Computed values

| compound | symmetry | case | functional | remark | result | measured |
|---|---|---|---|---|---|---|
| tetragonal Ta$_{3}$Pd$_{2}$ intermetallic | No. 139 | -2% biaxial strain in the (001) plane | DFT (r2SCAN) | - | density of states within about 0.2 eV of the Fermi level 0.627 states/eV per atom; mean in-plane stress, positive in tension -5.016 GPa | - |
| orthorhombic Mg$_{2}$SiO$_{4}$ | No. 36 | +1.2% biaxial strain in the (001) plane | DFT (PBEsol) | - | static dielectric constant 18 | unstrained Mg2SiO4 (forsterite, Pnma): static permittivity = 6.2 (298 K) |
| monoclinic PbZn$_{4}$Te$_{3}$Se$_{2}$ | No. 12 | - | DFT (PBEsol) | - | volume 23 Å³/atom | - |
| orthorhombic YGaAl$_{2}$N$_{4}$ (yttrium gallium aluminum nitride) | No. 25 | +3.6% uniaxial strain along [010], other dimensions held | DFT (r2SCAN) | - | static dielectric constant 11 | - |
| orthorhombic NbTaV intermetallic | No. 74 | - | HISS | - | computed band gap 0.0 eV | - |
| hexagonal Nb$_{4}$B$_{2}$SnSb | No. 187 | - | rSCAN | - | density of states within about 0.2 eV of the Fermi level 0.308 states/eV per atom | - |
| MgPd2Zn3 | P6/mmm | - | DFT (PBEsol) | - | elastic constant C33 252.8 GPa; elastic constant C44 43.44 GPa; Drude plasma energy (mean over directions) 6.410 eV; Drude plasma energy (in the basal plane) 5.376 eV; Drude plasma energy (along c) 8.091 eV; resistivity times mean free path, ρλ (mean over directions) 11.03 10⁻¹⁶ Ω m² | - |
| hexagonal BaSb (barium antimonide) | No. 187 | - | DFT (PBEsol) | - | volume 42 Å³/atom | - |
| rhombohedral InGa$_{3}$Al$_{4}$P$_{8}$ (indium gallium aluminum phosphide) | No. 160 | - | DFT (r2SCAN) | - | elastic constant C13 42.57 GPa; elastic constant C33 175.6 GPa; elastic constant C44 44.15 GPa; Poisson's ratio (Hill average) 0.255; Vickers hardness (empirical estimate) 7.622 GPa; longitudinal speed of sound in a polycrystal 6.764 km/s | - |
| orthorhombic Cd$_{2}$STe | No. 31 | at 1.5 GPa | B3PW91 | - | volume 29 Å³/atom | - |
| monoclinic SrCoS$_{2}$O$_{8}$ | No. 12 | - | r2SCAN+rVV10 | - | largest spin moment on one atom 2.652 μB | - |
| hexagonal BN | - | at 4 GPa | r2SCAN+rVV10 | - | volume 8 Å³/atom | BN (P63/mmc) at ambient pressure: volume = 9.04 Å³/atom (diffraction) |
| tetragonal LaHgPO | No. 129 | - | DFT (r2SCAN) | - | density 8.028 g/cm³; mean distance to the nearest neighbour 2.565 Å; lattice constant a 4.203 Å; lattice constant c 9.050 Å; mean distance from the P site to its 4 nearest neighbours 2.724 Å | - |
| rhombohedral NaAuH$_{2}$ (sodium gold hydride) | No. 166 | - | r2SCAN+D3(BJ) | - | volume 14 Å³/atom | - |
| Cs2Li4PSb | Pmm2 | - | hybrid DFT (HSE06) | - | lowest optical phonon at the zone centre (negative if imaginary) 27.62 cm⁻¹ | - |
| trigonal Al$_{3}$NPSb | No. 156 | on the lattice of Ga3NPSb | hybrid DFT (HSE06) | doubtful | density of states within about 0.2 eV of the Fermi level 0.123 states/eV per atom | - |